NaGa4 (I4/mmm): theory against experiment

Volume: measured: 20.17 Å³/atom (diffraction) | calculated: AM05 19.8 Å³/atom; PBE+D3(BJ) 19.67 Å³/atom; LDA 18.7 Å³/atom; vdW-DF 23 Å³/atom; PBEsol 19.85 Å³/atom; PET-OMAD-S (machine-learned potential) 19.56 Å³/atom; r2SCAN 19.6 Å³/atom; r2SCAN+rVV10 19.3 Å³/atom; MACE-MPA-0 (machine-learned potential) 20.95 Å³/atom; PBE 20.93 Å³/atom; MS-B86bl 20.14 Å³/atom; PET-OMat-S (machine-learned potential) 20.78 Å³/atom; HSE06 20.06 Å³/atom
Lattice constant a: measured: 4.226 Å; 4.223 Å (Al4Ba type); 4.23 Å (diffraction) | calculated: PBE 4.283 Å; PBEsol 4.201 Å; r2SCAN 4.19 Å
Lattice constant c: measured: 11.272 Å (diffraction); 11.19 Å (diffraction); 11.263 Å | calculated: PBEsol 11.25 Å; r2SCAN 11.13 Å; PBE 11.41 Å